Calculated properties

At the HSE06@PBE level, Sr2SnZrO6 in Amm2 shows a calculated E_g (direct) of 4.401 eV.
According to LDA+U, cubic strontium magnesium molybdenum oxide has a calculated E_g (direct) of 2.391 eV. In the lab, Sr2MgMoO6 (I4/m) shows a band gap of 2.7 eV (powder, diffuse reflectance).